First-principles data

We ran PBEsol on Mn1 Ni1 (Amm2) (+2% strain applied along the [010] axis) (remark: doubtful) and found that its uniaxial stress (tension positive) is 3.311 GPa.
We ran PBEsol on rock salt rubidium bromide (Fm3̄m) (biaxial ε_∥ = -1.5%, (110) plane) and found that its computed minimum direct band gap is 4.273 eV. Measurements on unstrained RbBr (NaCl structure, Fm-3m) find a band gap of 7.2 eV.
We ran PBEsol on La3 O6 Y1 (Pm) (biaxial ε_∥ = -1.5%, (001) plane) and found that its elastic strain energy is 2.753 meV atom⁻¹ and its average in-plane stress (σ_xx + σ_yy)/2 (tensile > 0) is -1.837 GPa.
We ran LDA on Fe2 O6 Sr1 Zr1 (P4/mmm) and found that its density of states within about 0.2 eV of the Fermi energy is 0.560 states/eV per atom, its spin polarization near the Fermi level is -57.47 % and its largest single-site spin moment (m_max) is 1.412 Bohr magnetons.
When GeSi3C3Sn (P3m1) is calculated with r²SCAN+rVV10, the V/N is 14.0 Å³ per atom.
We ran PBEsol on a sheet of CaCl2 (-3% uniaxial strain in its plane, at right angles to a shortest lattice vector) and found that its conduction-band effective mass is 0.89 m_e.
We ran r²SCAN+rVV10 on SnS (stannous sulfide) (P6₃/mmc) and found that its density of states within about 0.2 eV of the Fermi energy is 0.158 states/eV per atom, its average v_F is 5.892 10⁵ m/s, its modulus of rigidity (Hill average) is 22.74 GPa, its VRH Young's modulus is 59.64 GPa, its E − E(Pnma) is 173.0 meV atom⁻¹ and its Hill-averaged Poisson ratio is 0.311. In experiments on SnS (Pnma), the shear modulus is 14.5 GPa (ultrasonic pulse echo), the Young's modulus is 39.6 GPa (ultrasonic pulse echo) and the Poisson's ratio is 0.251 (polycrystal, 97% dense, ultrasonic longitudinal and transverse speeds).
We ran PBE on berlinite aluminium orthophosphate (P3₂21) (+2.25% shear deformation between [0001] and [112̄0]) (remark: doubtful) and found that its hole conductivity effective mass (directional harmonic mean) is 4.481 m_e.